Calculated properties

1. Pd$_{2}$InO$_{4}$ [No. 88], neutral hydrogen interstitial (H$_{\mathrm{i}}$), 28-atom cell: AM05 density of states within about 0.4 eV of the Fermi level 0.226 states/eV per atom
2. NaLi$_{3}$Ca$_{4}$Tl$_{4}$Sn$_{4}$ [No. 215]: optB88-vdW (remark: doubtful: it includes the strain energy of another functional's geometry) energy of mixing from NaCaTlSn and LiCaTlSn in the F-43m structure 1.644 meV/atom
3. Ga$_{8}$As$_{3}$Sb$_{5}$ [No. 1], phosphorus atom occupying an antimony lattice site (P$_{\mathrm{Sb}}$) (site 5 of 5), 1 in 10: PBEsol density of states within about 0.4 eV of the Fermi level 0.048 states/eV per atom
4. Hf$_{4}$Fe$_{4}$Ir$_{2}$Rh$_{2}$Al$_{3}$In [No. 42]: rev-vdW-DF2 (remark: doubtful: it includes the strain energy of another functional's geometry) formation energy -0.7 eV/atom
5. NbMoSe$_{3}$Te [No. 31]: HSE06+D3(BJ) density of states within about 0.4 eV of the Fermi level 0.484 states/eV per atom
6. Sc$_{5}$RhIn$_{4}$ [No. 123]: PBEsol elastic constant C44 59.96 GPa, largest spin moment on one atom 0.348 μB, Poisson's ratio (Hill average) 0.281, longitudinal speed of sound in a polycrystal 4.652 km/s, transverse speed of sound in a polycrystal 2.566 km/s, elastic Debye temperature 310.7 K
7. Ti$_{3}$Ni$_{4}$ [No. 148], zirconium atom occupying a nickel lattice site (Zr$_{\mathrm{Ni}}$) (8-fold site), 12.5% Zr: PBEsol density of states within about 0.4 eV of the Fermi level 1.048 states/eV per atom
8. Hf$_{4}$ZrS$_{8}$Te$_{2}$ [No. 12], nanosheet, 2 layers: r²SCAN ionization potential 5.2 eV
9. SrLa$_{2}$Cu$_{6}$(10$\bar{1}$0) [No. 191], 19.1 Å film: HSEsol work function 3.3 eV
10. Ba4Ge2O [P21/m], As substituting for Ge (site 2 of 2), 25% As: SCAN+rVV10 density of states within about 0.4 eV of the Fermi level 0.375 states/eV per atom
11. KCr$_{5}$S$_{8}$ [No. 12]: r²SCAN (remark: not the ground state) lattice constant a 18.00 Å, lattice constant b 3.494 Å, lattice constant c 8.718 Å [experiment: a = 17.798, b = 3.447, c = 8.598 Å (diffraction, on the paper's own axes)]
12. 2H β-gallium monoselenide, silver atom occupying a selenium lattice site (Ag$_{\mathrm{Se}}$), 1 in 16: DD-r²SCANH (remark: doubtful) calculated widest gap near the Fermi level 0.576 eV, net spin moment of the cell 0.500 μB, largest spin moment on one atom 0.046 μB [experiment: undoped GaSe (P63/mmc): band gap = 2.0 eV]
13. Ge$_{4}$SSe$_{3}$ [No. 6]: PBE0 calculated widest gap near the Fermi level 2.283 eV, calculated gap between filled and empty levels 2.283 eV [experiment: GeS0.25Se0.75 (alloy, Pnma): band gap = 1.27 eV (nanostructure, diffuse reflectance)]
14. Nb3Mo3PbGe [R3]: PBEsol density of states within about 0.4 eV of the Fermi level 0.472 states/eV per atom
15. C14 Laves phase Mg$_{2}$Cu$_{3}$Si: r²SCAN formation energy -0.2 eV/atom
16. Sc$_{2}$MnCo$_{2}$Al [No. 12]: PET-OMat-S (machine-learned potential) shear modulus (Hill average) 51.87 GPa, Young's modulus (Hill average) 133.4 GPa, highest zone-centre vibration of the computed cell 399.4 cm⁻¹, energy of mixing from Sc2Mn3Al and Sc2Co3Al in the R-3m structure -6.392 meV/atom, Poisson's ratio (Hill average) 0.285, longitudinal speed of sound in a polycrystal 5.637 km/s
17. Cs2IrFCl5 [I4mm], neutral Cl vacancy (site 2 of 2), 36-atom cell: r²SCAN net spin moment of the cell 3 μB, largest spin moment on one atom 0.487 μB
18. RuRhAl$_{2}$(110) [No. 225], 4.2 Å film: r²SCAN surface energy 2.5 J/m2
19. copper germanium sulphide [No. 36]: r²SCAN+rVV10 electron effective mass 0.15 m_e
20. MgIn$_{9}$Ga$_{2}$ [No. 123], zinc atom occupying a gallium lattice site (Zn$_{\mathrm{Ga}}$), 1 in 4: SOGGA density of states within about 0.4 eV of the Fermi level 0.424 states/eV per atom
21. MgAg$_{2}$SnTe$_{2}$Se$_{2}$ [No. 42]: WC (remark: doubtful: it includes the strain energy of another functional's geometry) formation energy -0.3 eV/atom
22. Pb3Zn2S2Te3 [Cm], (010) surface, 6.1 Å film: PBEsol surface energy 0.4 J/m2
23. CdZn$_{4}$Te$_{5}$ [No. 8], neutral missing zinc atom (v$_{\mathrm{Zn}}$) (site 4 of 4), 30-atom cell, from the pure elements: r²SCAN+D4 (remark: doubtful: it includes the strain energy of another functional's geometry) formation energy 2.7 eV
24. YSc2Pt9 [P4/mmm], W substituting for Sc, 1 in 4: r²SCAN+rVV10 substitution energy 3.1 eV